crystal & space group & case & measured & theory & remark & result \\
\hline
HfTiNbSn & P4mm & -0.8% biaxial strain parallel to (001) & - & PBEsol & - & electronic DOS in a window of about ±0.2 eV centered on the Fermi energy 0.705 states/eV per atom; avg. Fermi velocity v_F 3.845 10⁵ m/s; strain-induced change in total energy 1.635 meV/atom; avg. in-plane stress (+ = tension) -1.613 GPa \\
A7 P & R-3m & ε_[1-100] = +1%, uniaxial & unstrained P (Cmce): volume 19.03 Å³/atom (293 K, diffraction) & r2SCAN+D3(BJ) & - & mean atomic volume 16 Å³ per atom \\
MgMn5Se6 & P-62m & - & - & HSE06 & doubtful: two programs disagree under PBEsol & E_form -1.1 eV per atom \\
CdSnTe2 & P4/mmm & lattice parameters set to PbSnTe2 values & - & LDA & - & elastic Debye temperature θ_D 188.1 K \\
CsNa2Bi & R3m & - & - & SevenNet-0 (machine-learned potential) & - & frequency of the lowest Γ-point optical mode (negative values denote imaginary frequencies) 42.88 1/cm \\
Sc2ZrPd & P4/mmm & -1% biaxial strain parallel to (001) & - & LAK & doubtful: the average over energy may be far from the value at the Fermi level itself, and can even change the other way & electronic DOS in a window of about ±0.2 eV centered on the Fermi energy 1.048 states/eV per atom \\
GaSeF & C2/m & - & - & SevenNet-0+D3(BJ) (machine-learned potential) & - & mean atomic volume 20 Å³ per atom \\
ordered In0.2Ga0.8P0.2As0.8 & R3m & under an applied pressure of 4 GPa & - & GW (G₀W₀@r2SCAN) & - & theoretical bandgap energy 1.3 eV \\
Y6ScGaN8 & P2/m & - & - & revTPSS & - & energy at which optical absorption first reaches 10 per micrometre 1.342 eV; reflectance (589 nm) 30.02 %; index of refraction at 589 nm 3.100; optical extinction coefficient at a wavelength of 589 nm 0.954; index of refraction at 193 nm 2.459; optical extinction coefficient at a wavelength of 193 nm 1.489 \\
ZnMn2SnO6 & R3 & spins ferromagnetic & - & HSE06 & - & directionally averaged hole effective mass (harmonic mean) 0.764 m_0; maximum spin magnetic moment on a single atom 4.438 Bohr magnetons \\
ZrPdGe & P-6m2 & - & - & PBEsol & without LO-TO splitting & ω_max(Γ) 246 1/cm \\
InSe & - & nanosheet, uniaxial Δa/a_0 = +0.8%, with a the shortest lattice vector & - & PBEsol & - & strain-induced change in total energy 0.276 meV/atom; uniaxial stress (tension positive) 0.388 N/m \\
Rb2TiBr4I2 & C2/m & - & - & AM05 & doubtful: it includes the strain energy of another functional's geometry & E_form -1.4 eV per atom \\
Pt5Ag & P4/mmm & +1.6% biaxial strain parallel to (100) & - & r²SCAN & - & mean atomic volume 16 Å³ per atom \\
Y2CoWO6 & R-3 & spins alternating (10-11) planes & - & PBEsol & doubtful: the cells may differ in a second way, such as a distortion that only some of them made, so their differences needn't come from the stated change & theoretical bandgap energy 0.0 eV \\
V2C & Pnma & - & - & SevenNet-l3i5 (machine-learned potential) & without LO-TO splitting & ω_max(Γ) 684 1/cm \\
ZrIr2Pt & P4/mmm & - & - & LDA & - & electronic DOS in a window of about ±0.2 eV centered on the Fermi energy 0.461 states/eV per atom; avg. Fermi velocity v_F 5.992 10⁵ m/s \\
MnFe2Co4Pt2 & P3m1 & - & - & HSE06 & - & theoretical bandgap energy 0.0 eV \\
ordered SnZrSe3.5Te0.5 & Pm & - & - & vdW-DF2 & doubtful: it includes the strain energy of another functional's geometry & E_form -0.7 eV per atom \\
Sn5SSe5Te4 & P3m1 & -1% biaxial strain in the (0001) plane & - & LDA & - & electronic DOS in a window of about ±0.4 eV centered on the Fermi energy 0.311 states/eV per atom \\
SnHg2Mg3Se6 & C2 & - & - & PBEsol & - & electronic DOS in a window of about ±0.4 eV centered on the Fermi energy 0.135 states/eV per atom \\
Fe3In2B2 & Cmmm & spin-restricted & - & PBEsol & - & mean atomic volume 11 Å³ per atom \\
Co2PdFe4 & I4mm & - & - & MACE-MPA-0 (machine-learned potential) & - & elastic modulus C44 116.8 GPa; VRH Poisson's ratio 0.306; longitudinal sound speed in the polycrystalline material 5.778 km/s; polycrystalline shear wave velocity 3.054 km/s; elastic Debye temperature θ_D 439.8 K \\
La3Pt3Bi4 & I-43d & -1% biaxial strain parallel to (001) & - & r²SCAN & - & mean atomic volume 27 Å³ per atom \\